First-principles data

GdGa2AlO6 (R3) was studied in r2SCAN+D3(BJ), where its magnetic moment equals 0.70 μB per atom.
tetragonal Ba₃ZrTi₂O₉ (P4/mmm) was studied in PBEsol, where its V/N equals 13.3 Å3/atom.
monoclinic Ir₂Ni₆GeSi₇ (Pm) (+0.5% biaxial strain parallel to (001)) was studied in r2SCAN, where its V/N equals 12.8 Å3/atom.
Within PET-MAD-S 1.6 (machine-learned potential), GeZrO4 (Cmmm) (+2% uniaxial strain along [010]) is found to have a V/N of 11.3 Å3/atom. Experimentally, unstrained GeZrO4 (I41/a) has a volume of 10.41 Å³/atom (diffraction).
Within CHGNet 0.3.0 (machine-learned potential), trigonal LaLuSc₂O₆ (P3̄m1) (+1% biaxial strain parallel to (0001)) is found to have a strain energy per atom of 1.713 meV atom⁻¹ and an average of the two in-plane principal stresses (tension taken as positive) of 1.937 GPa.
Within HSE06@PBE, monoclinic YGa₂AlP₄ (Cm) (P = 1.5 GPa) is found to have a theoretical band gap of 1.88 eV.
CdZnS2 (Ima2) was studied in PBE, where its ΔHf equals -0.72 eV atom⁻¹.
tetragonal In₂GaAlP₄ (P4̄m2) (fixed In₂GaAlAs₄ cell) was studied in PBE, where its single-crystal elastic constant C13 equals 20.39 GPa, its single-crystal elastic constant C33 equals 72.53 GPa, its single-crystal elastic constant C44 equals 41.11 GPa, its Poisson's ratio (Hill) equals 0.150, its longitudinal acoustic velocity (polycrystalline average) equals 4.867 km/s and its S-wave velocity of the polycrystalline material equals 3.122 km/s.
Within PBEsol, L10 FeNi (P = 10 GPa) is found to have a magnetic moment of 1.56 μB per atom. Experimentally, Fe0.5Ni0.5 (alloy, Fm-3m) at ambient pressure has a saturation moment per atom of 1.65 μB (magnetisation).
Within PBEsol, monoclinic TiIrCo₂Si₄ (Pm) (P = 4 GPa) is found to have a lattice parameter a of 5.083 Å, a length of lattice vector b of 3.667 Å, a c lattice constant of 5.661 Å, a volumetric mass density of 8.049 g cm⁻³, an average nearest-neighbor distance of 2.391 Å and a shortest Ti–X distance (X in the first shell) of 2.486 Å.
tetragonal RuIr₂Co₂ (I4/mmm) was studied in MACE-MPA-0 (machine-learned potential), where its bulk modulus B0 equals 294 GPa.
Within r2SCAN, monoclinic Pt₂PdRuGe₂Si₂ (Pm) is found to have a theoretical band gap of 0.00 eV.